Crystal, Symmetry, System, Functional, Result, expt.
MoNbCsO6, #46, -, "r2SCAN with independent particles and HSE06's gap, at 589 nm", birefringence Δn at 589 nm for a photon energy below the direct gap 0.177; refractive index n at 589 nm (below the direct band gap) 2.23, -
AlLi2Si3, #115, -, "r2SCAN, for the best-conducting or the mean polarisation", energy of the first plasmon for the polarisation of highest conductivity or averaged over polarisations 15.69 eV, -
LaCuPb, P63mc, -, DFT-r2SCAN, V/N 25.5 Å³/atom, -
AcTe2S, Cmcm, -, r2SCAN+rVV10, spectral width of the transparent region above the lowest plasmon frequency 0.00 eV; width of the spectral range with hyperbolic behavior 2.70 eV; metric chroma (C*) 12; lightness in CIE L*a*b* colour space 82; redness (a*) -3; b* 12, -
Zn5CuMg3, #164, -, "r2SCAN, from the optical spectrum", free-carrier plasma frequency ωp 6.33 eV, -
CuHf4Si4, #12, -, DFT-r2SCAN, width of the spectral range with hyperbolic behavior 0.00 eV; metric chroma (C*) 2; lightness in CIE L*a*b* colour space 75; redness (a*) 0.00; b* 2; minimum plasma frequency over polarization directions 3.19 eV, -
PaThB4C2, #25, -, DFT-PBEsol, E_f -0.55 eV per atom, -
GaKSbH, #156, "temperature: 600, bands: hse06, carriers: electrons, doping: 19", r2SCAN's bands fitted to HSE06's (with spin-orbit coupling), "energy gap Eg of the band structure used, at the HSE06+SOC level 1.28 eV", -
HgTlLiTe2, #119, -, r2SCAN+rVV10, lowest optical phonon frequency 22 cm⁻¹; frequency of the highest optical mode at the Γ point (LO–TO splitting included) 279 cm⁻¹; ν(Tl) for oscillation in unison with its own images 30 cm⁻¹, -
InTiHfC, #186, -, r2SCAN+rVV10, magnetic moment 0.00 μB per atom, -
BiAuCaKRb, #129, -, DFT-r2SCAN, calculated band gap 1.41 eV, -
GaLuGe, #63, element: Ge, "PBEsol, harmonic", "lowest Γ-point optical phonon frequency (PBEsol, negative if imaginary) 56 cm⁻¹; highest Γ-point phonon frequency without LO-TO splitting (PBEsol) 201 cm⁻¹; lowest phonon frequency at cell-doubling q-points (PBEsol, negative if imaginary) 48 cm⁻¹; largest imaginary phonon frequency from PBEsol (shown as negative, 0 if none) 0 cm⁻¹; ω_max (PBEsol phonons) 203 cm⁻¹; average phonon frequency (PBEsol) 127 cm⁻¹", -
LiF, -, temperature: 300, DFT-r2SCAN, "r2SCAN Boltzmann-transport lattice thermal conductivity κl along the best-conducting direction at room temperature 14.85 W/mK; average LTC at room temperature excluding isotope scattering, from r2SCAN Boltzmann transport calculations 14.92 W/mK; relative weight of four-phonon processes in the scattering of heat-conducting phonons at room temperature (r2SCAN Boltzmann transport) 22 %; Λ50 at room temperature (phonon BTE, r2SCAN) 13.9 nm", -
SrCu2Sb2, P4/nmm, -, DFT-r2SCAN, flat-surface solar absorptance 49 %; plasmonic figure of merit −ε′/ε″ at 633 nm 0.00; reflectance R at λ = 633 nm 31 %; visible light transmittance of a film 10 nm thick 34 %, -
Bi3TeBr7, P3m1, -, DD-r2SCANH with spin-orbit coupling, calculated band gap 2.31 eV, -
FeNiOF3, #38, -, r2SCAN+U, highest magnetic moment on any atom 3.85 μ_B; μ_0M_s 0.00 T; energy gain of the FM state over the most stable alternative spin configuration -87.8 meV per magnetic atom, -
Sb2SeCl, #166, temperature: 300, scattering in proportion to the density of states in r2SCAN with spin-orbit coupling, Seebeck coefficient S at room temperature and zero doping for a scattering rate proportional to the density of states -84 uV/K, -
NbNa3O4, #31, -, DFT-r2SCAN, magnetic moment 0.00 μB per atom, -
SnZr3, #221, -, DFT-PBEsol, magnetic moment 0.00 μB per atom, -
LuSeCl, #59, -, DFT-r2SCAN, electronic part of the relative permittivity (εel) 4.58, -
TaK3O4, #31, -, DFT-r2SCAN, magnetic moment 0.00 μB per atom, -
Cu2BaO2, #141, -, "r2SCAN+rVV10 with independent particles and HSE06's gap, at long wavelengths", IPA birefringence Δn(0) in the static limit 0.027; static refractive index in the independent-particle approximation 2.25, -
Tc3ReLu2, #194, -, DFT-r2SCAN, E_f -0.29 eV per atom, -
BaTe2O5, #19, -, DFT-r2SCAN, magnetic moment 0.00 μB per atom, -
cubic K2LiAlF6, Fm-3m, -, DD-r2SCANH, calculated band gap 14.26 eV, -
Pb2TeI2, #166, -, vdW-DF3-opt2, magnetic moment 0.00 μB per atom, -
SrSi2, #191, -, DFT-r2SCAN, E_f -0.36 eV per atom, "SrSi2 (I41/amd): formation enthalpy = -120.9 kJ/mol (298 K, Knudsen effusion mass spectrometry and weight loss)"
TaCuAg2Se4, #111, -, DFT-PBE, largest principal effective mass of holes 2.86 m0; density of states effective mass of holes mdh 1.21 m0; energy separation to the next band at the valence band maximum 0.09 eV; minimum VB1–VB2 splitting over states near the VBM 0.03 eV, -
Ca2CN2I2, #12, -, DFT-HSE06, calculated band gap 4.90 eV, -
Ti2ScNaO6, #6, -, DFT-r2SCAN, magnetic moment 0.00 μB per atom, -
CuYAs2, #129, -, DFT-r2SCAN, theoretical density 6.70 g/cm3; energy relative to competing phases -22 meV per atom; atomisation energy per atom 4.37 eV per atom; Fermi-level density of states 0.21 per eV per atom, -
KVWO6, Cc, -, DFT-PBEsol, magnetic moment 0.00 μB per atom, -